DFT results

[r2SCAN+D4] AgZn2GaSe4 (space group I-42m), +2.4% uniaxial strain along [110]: theoretical bandgap = 1.3 eV
[N12] Ag2Pd3Zn (space group P4/mmm): theoretical bandgap = 0.0 eV
[GGA-PBEsol] Ba2Cu2Cd2S5 (space group C2/m): theoretical bandgap = 1.2 eV [lab value: band gap = 2.21 eV (UV-vis diffuse reflectance)]
[r2SCAN+SOC] RbLiPtF6 (space group P312): theoretical bandgap = 3.1 eV